First-principles data

Compound  Space group  System  Functional  Remark  Result  observed
C3NH5Br  P-1  -  PET-OMat-S+D3(BJ) (machine-learned potential)  doubtful: it relaxed to a cell whose proportions differ from the given one's by over 8%  volume 10.5 Å³ per atom  volume = 10.66 Å³/atom (100 K, diffraction)
Mn2CuAs2O8  P-1  -  DFT-r2SCAN  -  formation energy -1.52 eV per atom  -
Ru2Al3  I4/mmm  (110) face, t_film = 8.7 Å  DFT-r2SCAN  -  surface energy 2.21 J/m²  -
Na2LiRhH6  P-3m1  -  DFT-r2SCAN  -  lattice constant a 5.186 Å; lattice constant c 4.956 Å  -
β-gallium(III) nitride  -  Br atom occupying a N lattice site, on 1 of 16 sublattice sites  r2SCAN+D4  -  substitution energy 5.84 eV  -
Zr3Se2  I4/mmm  -  TASK  -  density of states within about 0.2 eV of the Fermi level 0.267 states/eV per atom  -
Rb2Ag2CdHgSe4  C222  -  r2SCAN+rVV10  -  formation energy -0.70 eV per atom  -
In4GaP4As  I-4m2  -  PET-MAD-S 1.6 (machine-learned potential)  -  lowest optical phonon at the zone centre (negative if imaginary) 49.54 cm⁻¹  -
CoCu2  P2/m  (001) face, t_film = 12.3 Å  DFT-r2SCAN  -  mean distance to the nearest neighbour 2.427 Å; distance between the film's outermost nuclei 10.38 Å; shortest distance between two atoms 2.331 Å  -
Ga6AlAs4Sb3  P1  -  DFT-HSE06  -  calculated widest gap near the Fermi level 1.002 eV; calculated gap between filled and empty levels 1.002 eV  -
Mg2Ni10AsP3  C2  -  PET-OMat-S (machine-learned potential)  -  bulk modulus 145 GPa  -
Zr3MnAl3Si2  P-62m  neutral Zr-on-Si antisite defect, 27-atom host supercell  DFT-PBEsol  -  density of states within about 0.4 eV of the Fermi level 0.653 states/eV per atom  -
ThGe  Fm-3m  In atom occupying a Ge lattice site, on 1 of 16 sublattice sites  TASK  -  density of states within about 0.4 eV of the Fermi level 0.350 states/eV per atom  -
Pt3Cu4Al  R3m  -  DFT-PBEsol  -  volume 13.3 Å³ per atom  -
SbVO4  I41md  neutral Sb vacancy, 24-atom host supercell  DFT-r2SCAN  -  net spin moment of the cell 3 μB; largest spin moment on one atom 1.231 μB  -
YNiCuSi2  I-4m2  (100) face, t_film = 11.8 Å  r2SCAN+rVV10  -  surface energy 2.09 J/m²  -
wurtzstannite copper zinc tin sulfide  -  Se atom occupying a S lattice site (site 1 of 3), on 1 of 16 sublattice sites  DFT-PBEsol  -  substitution energy 0.32 eV  -
TlCdSbBr6  P312  -  r2SCAN+rVV10  -  hole mass (harmonic mean over directions) 1.943 m_e  -
chalcopyrite CuAlS2  I-42d  Ag substituting for Al, 1 in 10  DFT (LDA)  -  calculated widest gap near the Fermi level 1.532 eV; calculated gap between filled and empty levels 0.000 eV  undoped CuAlS2 (I-42d): band gap = 3.35 eV
ordered PbS0.2Se0.6Te0.2  Cm  (010) face, t_film = 8.7 Å  DFT-r2SCAN  -  electron affinity 3.38 eV  -
B5PAs3Sb  R3m  (11-20) face, t_film = 5.1 Å  DFT-r2SCAN  -  mean distance to the nearest neighbour 2.023 Å; distance between the film's outermost nuclei 4.241 Å; shortest distance between two atoms 1.899 Å  -
In8N5P3  Pm  -  MS0  -  density of states within about 0.4 eV of the Fermi level 0.065 states/eV per atom  -
WTiO4  I41md  (110) face, t_film = 9.5 Å  PET-OMAD-S (machine-learned potential)  -  surface energy 1.07 J/m²  -
Mg14InGa  P4/mmm  Li substituting for Ga, 1 in 4  BEEF-vdW  doubtful  density of states within about 0.4 eV of the Fermi level 0.396 states/eV per atom  -
Hf2Ta2WC5  R-3m  neutral C vacancy (next to 3 Ta and 3 W), 40-atom host supercell  DFT-r2SCAN  -  mean outward shift of the defect site's first shell of neighbours -0.035 Å; largest shift of a host atom 0.092 Å  -
In5Ga2Te5Se2  Cm  Al substituting for In (site 4 of 5), 1 in 15  PET-MAD-S 1.6 (machine-learned potential)  -  substitution energy 0.04 eV  -
Fe2Ir9Ni  P4/mmm  neutral Ni vacancy, relative to the pure elements, supercell of 48 atoms  PET-OMat-S (machine-learned potential)  -  formation energy 1.62 eV  -
Ti3MoSi4  Cmc21  (010) surface, 9.9 Å film  HISS+SOC  doubtful: it includes the strain energy of another functional's geometry  surface energy 2.60 J/m²  -
BaZnBiSb  C2/m  -  r2SCAN+D3(BJ)  -  density of states within about 0.4 eV of the Fermi level 0.198 states/eV per atom  -
TlSe-type KInS2  -  neutral K vacancy, relative to the pure elements, supercell of 32 atoms  DFT-r2SCAN  -  formation energy 3.75 eV  -
CsZnInP2  C2/m  (010) surface, 8.3 Å film  DFT-PBEsol  -  calculated band gap 0.68 eV  -
WMo2Cr  P4mm  Re atom occupying a W lattice site, on 1 of 8 sublattice sites  r2SCAN+SOC  -  density of states within about 0.4 eV of the Fermi level 0.615 states/eV per atom  -